A (11-20)-oriented surface of Sn<sub>2</sub>AuPd<sub>2</sub> (P3m1, No. 156) (film 8.9 angstroms in thickness) was studied in WC, where its calculated band-gap energy equals 0.00 eV.

Within HSE06@PBE, a (11-20)-oriented surface of Zn<sub>3</sub>SSe<sub>2</sub> (P3m1, No. 156) (film 6.0 angstroms in thickness) is found to have a calculated band-gap energy of 3.06 eV.

A slab cut parallel to the (100) plane of ZrO<sub>2</sub> (thickness ≈ 10 Å, S substituted for the outermost O) was studied in DFT-PBEsol, where its calculated band-gap energy equals 1.31 eV.

A (110)-oriented surface of chalcopyrite MgSiAs<sub>2</sub> (film 4.2 angstroms in thickness) was studied in DFT-r2SCAN, where its calculated band-gap energy equals 1.35 eV. When bulk MgSiAs2 (I-42d) is measured, the band gap is 1.83 eV.

An atomically thin sheet of PbI<sub>2</sub> (Cmce, No. 64) (2L) was studied in DFT (LDA), where its calculated band-gap energy equals 2.23 eV. In experiments on PbI2 (R-3m), the band gap is 2.8 eV (film, 2 layers, scanning tunnelling spectroscopy).

Within DFT-r2SCAN, a (10-10)-oriented surface of wurtzite AlP (film 10.0 angstroms in thickness) is found to have a calculated band-gap energy of 2.18 eV. In the lab, bulk AlP (F-43m) shows a band gap of 2.45 eV (300 K, indirect).

Within DFT-HSE06, CrBr<sub>3</sub> (R-3, No. 148) is found to have a calculated band-gap energy of 2.89 eV. In the lab, it shows an optical gap of 1.68 eV (4.2 K, optical absorption).

Within HSE06@PBE, cubic perovskite CsCdBr3 (Pm-3m) is found to have a calculated band-gap energy of 1.79 eV. Experimentally, CsCdBr3 (P63/mmc) has an optical gap of 4.1 eV (experimental value quoted from earlier work).

Within DFT-PBEsol, Si<sub>2</sub>N<sub>2</sub>O (Cmc2<sub>1</sub>, No. 36) is found to have a calculated band-gap energy of 4.94 eV.

Within LDA (VWN), Li<sub>4</sub>NH (I4<sub>1</sub>/a, No. 88) is found to have a calculated band-gap energy of 1.93 eV.

MoSnZr<sub>2</sub>Te<sub>8</sub> (P2/m, No. 10) was studied in DFT (LDA) (remark: not the ground state), where its calculated band-gap energy equals 0.00 eV.

A (010)-oriented surface of BaCsI<sub>3</sub> (Pnma, No. 62) (film 5.2 angstroms in thickness) was studied in PBE0@PBE, where its calculated band-gap energy equals 5.75 eV.